Measurements on CePO4 (P21/c) find a bulk modulus of 121 GPa (polycrystal). Calculations on hexagonal cerous phosphate with r²SCAN+U yield a bandgap pressure coefficient αP of -3.6 meV/GPa, a calculated slope of Eg versus the natural logarithm of volume of 0.36 eV, a calculated logarithmic volume derivative of the minimum direct bandgap of 0.36 eV, a log-log slope of magnetic moment versus volume of 0.01 and a bulk modulus under hydrostatic loading of 99.7 GPa.